When Pb replacing Hf in HfTi4N5 (#166) (1 in 4) is calculated with r²SCAN (remark: doubtful), the ΔE_sub is 8.14 eV. We ran SCAN on a (11-20) slab of GaAl2Sb3 (#156) (8.7 Å film) (remark: doubtful: it includes the strain energy of another functional's geometry) and found that its specific surface energy is 0.64 J m-2. When Ta substituting for W in WMoSe4 (P-6m2) (1 in 4) is calculated with DFT-LDA (remark: doubtful), the net spin magnetisation per cell is 0.000 μ_B and the largest local spin magnetic moment μ_spin is 0.000 μ_B. When the (11-20) surface of Al2PAs (R3m) (11.9 Å film) is calculated with HSEsol, the electron affinity χ is 4.24 eV. When the (100) surface of ZrTiSn2 (Pmn21) (4.2 Å film) is calculated with GGA-PBEsol, the electron work function is 4.38 eV. We ran DFT-LDA on Cd2Al4Se3S5 (#8) and found that its mean S–neighbor distance (4 nearest neighbors) is 2.439 Å and its mean Se–neighbor distance (4 nearest neighbors) is 2.527 Å. We ran PET-OMAD-S+D3(BJ) (machine-learned potential) on Ga5As4Sb (#8) and found that its volume per atom is 23.0 Å3/atom. When Ni2AuInBi (#156) is calculated with GGA-PBEsol, the volume per atom is 17.7 Å3/atom. We ran DFT-LDA on Si3GeN4O2 (#1) (remark: doubtful: it includes the strain energy of another functional's geometry) and found that its Si2N2O–Ge2N2O mixing energy (Cmc21 endmembers as reference) is 1.947 meV/atom. When a two-dimensional (2D) nanosheet of BN (boron nitride) (under +1.6% of biaxial strain in its plane) is calculated with PBE0@PBE, the IP is 7.06 eV. When a two-dimensional (2D) nanosheet of NiPSe3 (nickel phosphorus triselenide) is calculated with GGA-PBE (remark: not the ground state), the electron work function is 4.89 eV. As measured, InSe (layered, R3m) has an electron affinity of 4.45 eV (few layers). When a two-dimensional (2D) nanosheet of InSe (indium(II) selenide) (#160) (1 layer) is calculated with PBE+D4, the electron affinity χ is 4.46 eV. When a (010) slab of SrCaH4 (#26) (6.9 Å film) is calculated with GGA-PBEsol, the IP is 4.00 eV. When Pb replacing Mg (site 2 of 3) in MgSi (#2) (1 in 18) is calculated with GGA-PBEsol, the lattice parameter along the a axis is 4.337 Å, the length of lattice vector b is 6.352 Å, the unit cell dimension c is 8.902 Å, the doped-site bond distance d_avg, averaged over the 6 nearest neighbours is 3.001 Å and the relative change in mean atomic volume is 2.022 %. When the (100) surface of LiBGeO4 (I-4) (6.8 Å film) is calculated with HSE, the computed Eg is 4.30 eV. When W4MoN5 (#187) is calculated with optB88-vdW, the D(E) averaged from about 0.4 eV below to about 0.4 eV above EF is 0.551 states/eV per atom. When a (111) slab of L12 ScPt3 (#221) (9.2 Å film) is calculated with rev-vdW-DF2 (remark: doubtful: it includes the strain energy of another functional's geometry), the specific surface energy is 2.14 J m-2. We ran PBE+D3(BJ) on a neutral N interstitial in Ta3NbS8 (#25) (24-atom cell) and found that its greatest distance moved by any host atom is 0.738 Å. We ran GGA-PBEsol on a (11-20) slab of MnTiAsSb (#156) (7.5 Å film) (remark: doubtful: it includes the strain energy of another functional's geometry) and found that its specific surface energy is 1.30 J m-2. When Sn3SSe5 (#157) is calculated with r2SCAN+D3(BJ), the hole effective mass (harmonic mean over directions) is 1.087 m₀. We ran HSE06@PBE on a (11-20) slab of Zn2SSe (#160) (5.8 Å film) and found that its electron affinity χ is 3.40 eV. Measurements on TaN (phase not stated) find a work function of 4.3 eV (film, approximate, gate metal). We ran GGA-PBE on the (11-20) surface of θ-TaN (P-6m2) (10.3 Å film) and found that its electron work function is 4.43 eV. We ran PBE+D3(BJ) on a neutral H interstitial in InGa7Se8 (#156) (48-atom cell) and found that its greatest distance moved by any host atom is 0.397 Å. We ran B3LYP on In4Al3GaS2Se6 (P3m1) and found that its computed Eg is 2.08 eV.